Computed values

RbCaNbS4 (P21/m) | r²SCAN+rVV10 | mean atomic volume 28.0 Å³/atom
GeO₄Rh (Cmmm) | r2SCAN | mean atomic volume 9.9 Å³/atom
CaNiO₄Rh (C2/c) | r²SCAN+U | mean atomic volume 11.5 Å³/atom
CsCuLu₂S₄ (Cmcm) | r2SCAN | mean atomic volume 23.3 Å³/atom
Co₃PdSe₈ (C2/m) | r²SCAN+rVV10 | mean atomic volume 18.2 Å³/atom
AuMgPd₂ (P4/mmm) | r2SCAN | mean atomic volume 15.8 Å³/atom
GeMnY (Pnma) | r2SCAN | mean atomic volume 20.0 Å³/atom [experimental value: volume = 19.69 Å³/atom (diffraction)]
Y2Ni4GeP3 (P-4m2) | r2SCAN | mean atomic volume 14.5 Å³/atom
Au₂Ba₃Sn₇ (Cmmm) | r2SCAN | mean atomic volume 30.0 Å³/atom
Gd₂S₅U (Pnma) | r2SCAN | mean atomic volume 21.9 Å³/atom
CaSb₃V (Pbcm) | r²SCAN+rVV10 | mean atomic volume 25.2 Å³/atom
AcHIBr (R3m) | r²SCAN+rVV10 | mean atomic volume 30.2 Å³/atom